compound  symmetry  system  observed  theory  remark  result
Na2TiF6  P-62m  -  -  DFT-HSE06  -  calculated band gap 5.89 eV
BBr2CsMgO3Zn  R3, rhombohedral  -  -  DFT-PBEsol  -  bulk modulus B 34 GPa
BaAgBi  P63/mmc  -  volume = 32.17 Å³/atom (293 K, diffraction)  GAM  -  mean atomic volume 36.8 Å³/atom
C5NbSi4  I-4m2, tetragonal  -  -  PET-OMAD-S (machine-learned potential)  -  mean atomic volume 11.1 Å³/atom
M'-type LuO4Ta  -  +1.2% biaxial strain in the (100) plane  unstrained LuO4Ta (P2/c): volume = 11.92 Å³/atom (diffraction)  DFT-r2SCAN  -  mean atomic volume 12.1 Å³/atom
PbSeSn4Te4  I4mm, tetragonal  -  -  DFT-HSE06  -  formation energy per atom -0.32 eV/atom
CuGaInNaTe4  I-4, tetragonal  -  -  DFT-r2SCAN  -  formation energy per atom -0.51 eV/atom
Rb2SnTe4Zn  I-42m, tetragonal  -  -  DFT-PBEsol  -  C13 8.16 GPa; C33 48.37 GPa; C44 7.95 GPa; Voigt-Reuss-Hill Poisson ratio ν_VRH 0.269; polycrystalline longitudinal sound velocity 2.460 km/s; S-wave velocity of the polycrystalline material 1.382 km/s
AuSbSn  P3m1, trigonal  at 3 GPa  -  r2SCAN+SOC  -  density of electronic states g(E) within roughly 0.2 eV on either side of the Fermi level 0.405 states/eV per atom; mean carrier speed at the Fermi energy 11.38 10⁵ m/s
L12 MnNi3  Pm-3m  +2% uniaxial strain along [001], other dimensions held  unstrained MnNi3 (Cu3Au type, Pm-3m): saturation moment per atom = 1.1 μB (0 K, ordered state)  DFT (LDA)  -  magnetization M 1.09 μ_B/atom
beta-NaS  P63/mmc  -  -  DFT-r2SCAN  -  highest phonon frequency at q = 0 for the cell used in the calculation 449.6 cm-1
Al2S3  Imm2, orthorhombic  on the lattice of Al2Se3  -  DFT-r2SCAN  -  mean nearest-neighbour (NN) spacing 2.247 Å; mean radius of the first coordination shell around the sulfur site 2.300 Å
Cu3Au-type CrPt3  -  -1.5% biaxial strain in the (001) plane  -  DFT-r2SCAN  without LO-TO splitting  highest-frequency Γ mode without LO–TO splitting 221 cm-1
AlTaZn2  P4/mmm, tetragonal  -  -  HISS+SOC  -  lowest optical phonon frequency at Γ (imaginary shown as negative) 156.8 cm-1
CaGa3Al4  P4/mmm  -  -  DFT-HSE06  -  lowest optical phonon frequency at Γ (imaginary shown as negative) 36.89 cm-1
CaCdOTe  P63mc, hexagonal  -  -  SG4  -  mean atomic volume 23.2 Å³/atom
Sr3AlO  Pm-3m  -  -  DFT (LDA)  -  density of electronic states g(E) within roughly 0.4 eV on either side of the Fermi level 0.713 states/eV per atom
In8SnPb  C2/m  -0.8% biaxial strain in the (010) plane  -  DFT-HSE06  -  calculated band gap 0.00 eV
CaCd3Cl4F4  Pm, monoclinic  -  -  r2SCAN+D3(BJ)  -  mean separation ⟨d⟩ between cadmium and its 7 closest neighbors 2.476 Å; mean separation ⟨d⟩ between calcium and its 7 closest neighbors 2.492 Å
MgO4Pb3  P-43m, cubic  -  -  MACE-MPA-0 (machine-learned potential)  -  lowest optical phonon frequency at Γ (imaginary shown as negative) -66.73 cm-1
Al2LaMg  P4/mmm, tetragonal  -  -  DFT-r2SCAN  doubtful  mean carrier speed at the Fermi energy 5.959 10⁵ m/s
GaO6Sc3  Cmc21, orthorhombic  at 12 GPa  -  DFT-r2SCAN  -  mean atomic volume 10.4 Å³/atom
La2S3  Pnma  -  formation enthalpy = -1287 kJ/mol, or -2.668 eV/atom (orthorhombic)  N12  -  formation energy per atom -2.12 eV/atom
Cu2NiSr  R3m, rhombohedral  -  -  DFT-r2SCAN  -  formation energy per atom -0.04 eV/atom